Simulation summary

WTlOCl4 (C2/m, No. 12) by r2SCAN+rVV10 (remark: doubtful: a missing or small moment may come from starting with too little spin, or none) => density of states within about 0.2 eV of the Fermi level 0.861 states/eV per atom
CdHg3Zn3S7 (R3m, No. 160) by Stillinger-Weber (force field) => elastic constant C44 25.65 GPa, Poisson's ratio (Hill average) 0.335, longitudinal speed of sound in a polycrystal 4.556 km/s, transverse speed of sound in a polycrystal 2.269 km/s, elastic Debye temperature 267.9 K
CsRb2ReO4 (P-42_1m, No. 113) by DFT-r2SCAN (remark: doubtful) => electron effective mass 2.34 electron masses
Sr2ScTaO6 (P4/mmm) by DFT (LDA) (remark: doubtful: it includes the strain energy of another functional's geometry) => formation energy -3.5 eV per atom
Ge3Si2C (Cm, No. 8), under biaxial strain of +1% in the (001) plane by DFT-r2SCAN => longest distance from C to its first shell of neighbours 2.073 Å, strain normal to the (001) plane -0.549 %
C27H22N2O (P-1), at 2 GPa by TASK => electron effective mass 2.51 electron masses
ZrSe2 (zirconium diselenide) (R-3m, No. 166) by DFT (LDA) (remark: doubtful: it includes the strain energy of another functional's geometry) => formation energy -1.3 eV per atom
CaTl2Se2O8 (R-3m, No. 166) by LAK => hole mass (harmonic mean over directions) 2.004 m_e
WTi2S2Te4 (P3m1, No. 156), keeping the WMo2S2Te4 lattice by rev-vdW-DF2 => density of states within about 0.2 eV of the Fermi level 0.832 states/eV per atom
V3CrAl2C2 (P3m1, No. 156) by DFT-PBEsol => lattice constant a 2.873 Å, lattice constant c 12.91 Å, density 5.089 g/cm³, mean distance to the nearest neighbour 2.158 Å
Fe5Sn (P4/mmm, No. 123) by PET-OMat-S (machine-learned potential) => shear modulus (Hill average) 56.13 GPa, Young's modulus (Hill average) 137.5 GPa, elastic constant C11 118.9 GPa, elastic constant C12 48.55 GPa, elastic constant C13 68.94 GPa, elastic constant C33 156.0 GPa
Ti3IrNi3Si5 (R3m, No. 160), under biaxial strain of +2% in the (0001) plane by DFT-r2SCAN => lattice constant a 3.972 Å, lattice constant c 39.65 Å, density 5.997 g/cm³, mean distance to the nearest neighbour 2.390 Å, shortest distance from Si to its first shell of neighbours 2.336 Å, longest distance from Si to its first shell of neighbours 2.970 Å
CaLiBi (P4/nmm, No. 129) by OFR2 (remark: doubtful) => electron effective mass 2.19 electron masses
TaPt5 (C2/m, No. 12) by r2SCAN+rVV10 => density of states within about 0.2 eV of the Fermi level 0.612 states/eV per atom
FePd9Zn2 (P4/mmm, No. 123) by PET-OMat-S (machine-learned potential) => formation energy -0.3 eV per atom
Ti5Mo4Cu (P4/mmm) by PET-OMat-S (machine-learned potential) => shear modulus (Hill average) 9.05 GPa, Young's modulus (Hill average) 26.61 GPa, elastic constant C11 194.3 GPa, elastic constant C12 134.9 GPa, elastic constant C13 125.2 GPa, elastic constant C33 202.9 GPa
Tb2O2Se (I4/mmm) by DFT-r2SCAN => largest spin moment on one atom 5.814 μB; vs observed: Tb2O2Se (P-3m1): ordered moment 6.5 μB (for Tb, 1.5 K)
CeRuCo (Imma, No. 74) by DFT (LDA) => density of states within about 0.2 eV of the Fermi level 1.511 states/eV per atom, spin polarisation near the Fermi level -26.93 %, largest spin moment on one atom 0.554 μB
F (fluorine) (Cmce, No. 64), under 6 GPa by DFT-r2SCAN => calculated smallest direct gap 3.527 eV
Ti3C2N (Immm, No. 71) by AM05 => calculated band gap 0.0 eV
TiRuSi (Pnma, No. 62), uniaxial strain ∥ [010]: +2%, transverse dimensions constant by AM05 => calculated band gap 0.0 eV
WSe3O12 (C2, No. 5), -1% strain applied along the [001] axis by DFT-PBEsol => energy relative to the unstrained cell 0.774 meV/atom, uniaxial stress, positive in tension -2.197 GPa
Hf3PtS6Se2 (C2/m, No. 12) by DFT-HSE06 => calculated smallest direct gap 1.435 eV
Sn2Si4GeC (Pm, No. 6), under 1.5 GPa by DFT-PBEsol => density of states within about 0.2 eV of the Fermi level 0.133 states/eV per atom
Ca2MnS3 (C2/m), at 2 GPa by DFT-PBEsol => largest spin moment on one atom 4.181 μB
CrN (chromium nitride) (P6_3/mmc, No. 194), uniaxial strain ∥ [1-100]: -3%, transverse dimensions constant by MACE-MPA-0 (machine-learned potential) => energy relative to the unstrained cell 8.628 meV/atom, uniaxial stress, positive in tension -12.57 GPa
VWMoPd (P4/nmm, No. 129) by DFT-r2SCAN => density 12.13 g/cm³, mean distance to the nearest neighbour 2.666 Å
SnTaO3 (C2, No. 5) by DFT-HSE06 (remark: doubtful: the gap is so narrow that the bands may be crossed or inverted) => calculated band gap 0.1 eV
Sc2TaCo (Imm2, No. 44) by DFT-PBEsol (remark: without LO-TO splitting) => highest zone-center phonon 258 cm⁻¹
In3Ga3PAs5 (R3), +0.5% uniaxial strain along [0001] by DFT-HSE06 => calculated smallest direct gap 0.474 eV
LaSc2Si4 (Immm, No. 71), under biaxial strain of -1% in the (001) plane by DFT-PBEsol => density of states within about 0.2 eV of the Fermi level 0.429 states/eV per atom, energy relative to the unstrained cell 2.869 meV/atom, mean in-plane stress, positive in tension -2.390 GPa
C10H10Br4 (P21/c), at 2 GPa by rVV10 => volume 11 Å³ per atom; vs observed: C10H10Br4 (P21/c) at ambient pressure: volume 12.87 Å³/atom (298 K, diffraction)